Q: What does DFT-PBE give for zirconium silicon sulfide (space group P4/nmm, tetragonal) (-2.4% (001) biaxial strain) (remark: without LO-TO splitting)?
A: The highest zone-center phonon frequency is 383 cm⁻¹.
In experiments on unstrained ZrSiS (tetragonal PbFCl-type, P4/nmm), the highest zone-centre phonon is 347 cm⁻¹ (single crystal, 300 K, Raman spectroscopy).

Q: What does r2SCAN+D3(BJ) give for InGaSe2 (space group P-6m2, hexagonal) (+1.6% (0001) biaxial strain)?
A: The mean electron effective mass is 0.12 electron masses.

Task: estimate the rev-vdW-DF2 result for PbSnAsF (space group Amm2) (on the lattice of PbSnPF).
Answer: mean distance to the nearest neighbour 2.705 Å and mean distance from the As site to its 5 nearest neighbours 2.834 Å

Task: estimate the PET-MAD-S 1.6 (machine-learned potential) result for caesium dibromochloride (space group P4/mmm, tetragonal).
Answer: volume 48 Å³ per atom

Task: estimate the SevenNet-l3i5 (machine-learned potential) result for wurtzite aluminium antimonide (space group P63mc, hexagonal) ((0001)-plane biaxial strain: +1%, cell clamped out of plane).
Answer: energy relative to the unstrained cell 2.004 meV/atom and mean in-plane stress, positive in tension 1.043 GPa

Task: estimate the LAK result for a sheet of ScGe2SbS5 (remark: doubtful).
Answer: electron affinity 5.5 eV

Task: estimate the DFT (LDA) result for KCuAs (space group P63/mmc, hexagonal).
Answer: calculated band gap 0.0 eV

Task: estimate the HSE06@PBE result for Li2TaSbO6 (space group P4/m) (at 12 GPa).
Answer: calculated band gap 3.8 eV

Q: What does DFT-r2SCAN give for YVO3 (space group Pm-3m, cubic) (remark: not the ground state)?
A: The net magnetic moment is 0.4 μB per atom.

Task: estimate the r2SCAN+rVV10 result for MgZnHf2O6 (space group R3, rhombohedral).
Answer: formation energy -3.2 eV per atom

Task: estimate the PET-OMat-S (machine-learned potential) result for niobium iron antimonide half-Heusler.
Answer: longitudinal speed of sound in a polycrystal 5.563 km/s, transverse speed of sound in a polycrystal 3.227 km/s and elastic Debye temperature 409.4 K
Experimentally, it has a Debye temperature of 375 K (polycrystal, calorimetric, C/T vs T² fit below 11 K).

Q: What does DFT-PBE give for lead difluoride (space group Fm-3m, cubic)?
A: The lattice constant a is 5.992 Å, the density is 7.568 g/cm³, the mean distance to the nearest neighbour is 2.595 Å, the shortest distance from Pb to its first shell of neighbours is 2.595 Å and the longest distance from Pb to its first shell of neighbours is 2.595 Å.
Experiment gives it a = 5.94 Å (β, fluorite) and a density of 7.79 g/cm³ (fluorite, single crystal, 300 K, X-ray density).

Q: What does DFT-PBEsol give for lithium hexafluoromanganate(IV) (space group P-3m1, trigonal) (+1% (0001) biaxial strain) (remark: doubtful)?
A: The hole mass (harmonic mean over directions) is 5.550 m_e.

Task: estimate the RPBE result for Fe2Co3Ni3 (space group R-3m).
Answer: density of states within about 0.2 eV of the Fermi level 1.356 states/eV per atom, spin polarisation near the Fermi level -77.04 % and largest spin moment on one atom 2.658 μB

Task: estimate the PBE+D3(BJ) result for InGa3Te4 (space group P3m1, trigonal) (+3% (0001) biaxial strain).
Answer: lattice constant a 4.253 Å, lattice constant c 16.61 Å, density 5.326 g/cm³, mean distance to the nearest neighbour 2.651 Å, shortest distance from In to its first shell of neighbours 2.624 Å and longest distance from In to its first shell of neighbours 2.844 Å

Task: estimate the DFT-PBEsol result for Sc2InAl2N5 (space group I4/mmm) (-2% uniaxial strain along [001]).
Answer: hole mass (harmonic mean over directions) 0.339 m_e, energy relative to the unstrained cell 4.218 meV/atom and uniaxial stress, positive in tension -6.517 GPa

Task: estimate the DFT-PBE result for KLi2CuS2 (space group P-6m2, hexagonal) (remark: doubtful).
Answer: density of states within about 0.2 eV of the Fermi level 0.024 states/eV per atom

Q: What does GLLB-SC give for TlAlH4 (space group I4/mcm, tetragonal) (+3% (001) biaxial strain)?
A: The mean electron effective mass is 0.32 electron masses.

Q: What does DFT-PBE give for NbMo (space group Cmmm)?
A: The longest distance from Nb to its first shell of neighbours is 2.811 Å.

Q: What does GW (G₀W₀@PBE) give for cubic BaSnO3 (space group Pm-3m) (+1.5% biaxial strain in the (111) plane)?
A: The calculated smallest direct gap is 1.979 eV.
As measured, unstrained BaSnO3 (cubic perovskite, Pm-3m) has a smallest direct gap of 3.5 eV (approximate).

Task: estimate the PET-MAD-S 1.6 (machine-learned potential) result for TaNb4N5 (space group Cm, monoclinic).
Answer: lowest optical phonon at the zone centre (negative if imaginary) 164.9 cm⁻¹

Task: estimate the DFT-r2SCAN result for Ge3Si3N8 (space group Cc).
Answer: hole mass (harmonic mean over directions) 1.415 m_e

Task: estimate the DFT-PBEsol result for zirconium mononitride (space group P63/mmc, hexagonal) (remark: doubtful).
Answer: mean Fermi velocity 4.744 10⁵ m/s

Task: estimate the PBE+U result for SrTi3O6 (space group P4/mmm, tetragonal).
Answer: net magnetic moment 0.2 μB per atom

Task: estimate the DFT (LDA) result for SrPbHf2O6 (space group P4/nbm, tetragonal).
Answer: volume 13 Å³ per atom

Q: What does SevenNet-l3i5 (machine-learned potential) give for LuYAl2O6 (space group R32, rhombohedral)?
A: The lowest optical phonon at the zone centre (negative if imaginary) is -87.05 cm⁻¹.

Task: estimate the DFT-PBE result for iron trigallide (space group P42/mnm, tetragonal) (+3% (001) biaxial strain).
Answer: volume 17 Å³ per atom
Measurements on unstrained FeGa3 (P42/mnm) find a volume of 16.07 Å³/atom (diffraction).

Task: estimate the DFT-PBEsol result for GeCO4 (space group P2, monoclinic) (remark: doubtful).
Answer: hole mass (harmonic mean over directions) 3.406 m_e

Task: estimate the DFT-PBE result for SrMgF4 (space group Cmc21) (+1% biaxial strain in the (001) plane).
Answer: lattice constant a 4.013 Å, lattice constant b 14.89 Å, lattice constant c 5.643 Å, density 3.703 g/cm³, mean distance to the nearest neighbour 2.078 Å and shortest distance from Sr to its first shell of neighbours 2.489 Å
Measurements on unstrained SrMgF4 (Cmcm) find a density of 3.9 g/cm³ (X-ray density, X-ray powder diffraction).

Task: estimate the DFT-PBEsol result for NaAgCl2 (space group P4/mmm) (+2.4% biaxial strain in the (110) plane, other dimensions held) (remark: without LO-TO splitting).
Answer: highest zone-center phonon frequency 202 cm⁻¹

Q: What does HSE06@PBE give for Ga3AlO6 (space group Cm, monoclinic) (-2.25% (010) biaxial strain)?
A: The calculated band gap is 4.8 eV.
In experiments on Al0.5Ga1.5O3 (alloy, monoclinic beta, C2/m), the band gap is 5.15 eV (film, XPS energy loss onset).

Q: What does DFT-PBEsol give for WGeSi (space group Ibam, orthorhombic) (uniaxial strain ∥ [010]: -2.4%)?
A: The density of states within about 0.4 eV of the Fermi level is 0.206 states/eV per atom, the energy relative to the unstrained cell is 11.65 meV/atom and the uniaxial stress, positive in tension is -11.07 GPa.